First-principles data

Task: estimate the HSE06@PBE result for tetragonal CaHfO6PbZr [I-4].
Answer: calculated E_gap 4.74 eV

Task: estimate the DFT (PBEsol) result for monoclinic O7Sc2SiTi [Cm].
Answer: smallest first-neighbour distance of silicon 1.629 Å and maximum distance from Si to its first-shell neighbors 1.668 Å

Task: estimate the TPSS result for calcite-type BO3V.
Answer: maximum site-projected spin moment 1.864 Bohr magnetons

Q: What does PBE+D3(BJ) give for trigonal Hf2SSe5Zr [P3m1] (under biaxial strain of -1.6% in the (0001) plane)?
A: The E(ε) − E(0) is 5.587 meV atom⁻¹ and the average in-plane normal stress (+ tensile, − compressive) is -2.305 GPa.

Q: What does DFT (LDA) give for tetragonal Mg2P2Pb [P-4m2]?
A: The formation energy from the elements is -0.27 eV atom⁻¹.

Q: What does PET-OMat-S (machine-learned potential) give for monoclinic MoNiRu2 [P2/m]?
A: The formation energy from the elements is 0.21 eV atom⁻¹.

Task: estimate the DFT (LDA) result for monoclinic Ge2N4Si [Pm] (+1% [010] uniaxial strain).
Answer: calculated E_gap 3.03 eV

Q: What does DFT (r2SCAN) give for rhombohedral C5Ta3W2 [R-3m]?
A: The unit-cell parameter a is 3.131 Å, the c-axis length is 38.37 Å, the ρ is 14.85 g/cm3, the average nearest-neighbour interatomic distance is 2.202 Å, the smallest first-neighbour distance of tantalum is 2.220 Å and the maximum distance from Ta to its first-shell neighbors is 2.231 Å.

Q: What does HSE06@PBE give for Mg2AsI [R3m] (+3% uniaxial strain along [11-20])?
A: The calculated E_gap is 1.36 eV.

Task: estimate the DFT (PBEsol) result for orthorhombic F6Fe2LiNa [Amm2] (-2% [001] uniaxial strain).
Answer: calculated E_gap 0.00 eV

Q: What does hybrid DFT (HSE06) give for orthorhombic B3GaN2P2 [Pmm2] (P = 4 GPa)?
A: The calculated E_gap is 1.06 eV.

Q: What does DFT (PBE) give for monoclinic GeNiPtSi [Pm]?
A: The DOS within ~0.2 eV of E_F is 0.274 states/eV per atom.

Q: What does DFT (r2SCAN) give for tetragonal CoNiSi2 [P4/mmm] (lattice fixed to that of CoPtSi2)?
A: The calculated E_gap is 0.00 eV.

Q: What does DFT (PBE) give for hexagonal AuO2Tl [P6_3/mmc]?
A: The ρ is 10.49 g/cm3, the average nearest-neighbour interatomic distance is 2.106 Å, the unit-cell parameter a is 3.546 Å, the c-axis length is 12.59 Å and the average of the 6 shortest interatomic distances from the Tl site is 2.333 Å.

In the lab, WN (P-6m2) shows a volume of 10.23 Å³/atom (diffraction).
Q: What does PET-OMat-S (machine-learned potential) give for δ-WN [P-6m2]?
A: The volume is 10.4 Å³ per atom.

Task: estimate the DFT (PBE) result for hexagonal B6CrMg2 [P6/mmm].
Answer: formation energy from the elements -0.20 eV atom⁻¹

Task: estimate the hybrid DFT (HSE06) result for Sn2PtS4Se2 [P3m1].
Answer: calculated E_gap 0.71 eV

Task: estimate the SevenNet-0 (machine-learned potential) result for InAlO3 [R3m].
Answer: C44 91.36 GPa, VRH Poisson's ratio 0.312, longitudinal wave velocity of the polycrystalline aggregate 7.086 km s⁻¹, transverse acoustic velocity v_T in polycrystalline form 3.705 km s⁻¹ and Θ_D (elastic) 550.6 K

Task: estimate the DFT (PBE) result for monoclinic As2BaNi2 [C2/m] ((001) in-plane biaxial strain of +2.4%, no out-of-plane cell relaxation).
Answer: DOS within ~0.2 eV of E_F 0.708 states/eV per atom

Task: estimate the GLLB-SC result for BaCd2P2 [P-3m1] (+1.6% biaxial strain in the (0001) plane, other dimensions held).
Answer: orientationally averaged effective hole mass (harmonic average) 0.208 m0

Task: estimate the DFT (PBEsol) result for tetragonal FeNi6Pd [P4/mmm] (under biaxial strain of +1.5% in the (001) plane).
Answer: strain perpendicular to the (001) plane -1.809 %

Task: estimate the DFT (PBE) result for orthorhombic NbO10Ta3 [Amm2] ((001) in-plane biaxial strain of -3.6%, no out-of-plane cell relaxation) (remark: doubtful).
Answer: orientationally averaged effective hole mass (harmonic average) 1.794 m0

Task: estimate the rVV10 result for 6R-I2Pb [R-3m].
Answer: lowest optical phonon frequency at Γ (imaginary shown as negative) 60.41 cm-1

Task: estimate the DFT (LDA) result for orthorhombic GaIn3Se2Te2 [F222] (P = 4.5 GPa).
Answer: volume 24.0 Å³ per atom